According to r²SCAN, SiC: 4H-SiC with 1 C, 2 N and 1 P added, and 3 Si removed, structure de6a53 has a ΔE vs. initial structure of -1.76 eV.
At the r²SCAN level, LuSc4N5 [#166] shows a total magnetic moment per atom of 0.0 μ_B/atom.
At the r²SCAN level, Gd3Pt [Pnma] shows a mean atomic volume of 29 Å³/atom.
According to HSE06, TlBe2F5 [#150] has a theoretical lowest direct bandgap of 6.84 eV.
At the HSE06 level, Li2SnS3 [#44] shows a theoretical band gap of 2.6 eV. Measurements on Li2SnS3 (C2/c) find a band gap of 2.38 eV.
According to HSE06, Ag2SiSe3 [#36] has a theoretical band gap of 1.5 eV.
According to r²SCAN, Y2Ru2Al [#71] has a mean atomic volume of 20 Å³/atom.
At the DFT code (PBEsol) level, InAs: InAs with 4 As added, in charge state +1, structure 863adc shows a ΔE vs. initial structure of -0.71 eV.
At the PBE level, Th2Pd [#140] shows a total magnetic moment per atom of 0.0 μ_B/atom.
At the VASP (PBEsol) level, WS2–MoS2 mixed crystal with 40% MoS2 and Nb impurities at a density of 10^20.52 cm⁻³ (growth conditions: 1100 °C, anion share 0.8) shows a log₁₀ of the free-hole density n_h in cm⁻³ of 20.52, a base-10 logarithm of the equilibrium solubility in cm⁻³ of 20.94 and a solute supersaturation Δμ of -0.320 eV.
According to r²SCAN, (NO2)ClO4 [C2/c] has a formation energy from the elements of 0.0 eV atom⁻¹. Experiment gives it a formation enthalpy of 8.7 kcal/mol, or 0.0472 eV/atom (solid, 298 K).
According to r²SCAN, U2W3Si4 [#14] has a formation energy from the elements of -0.3 eV atom⁻¹.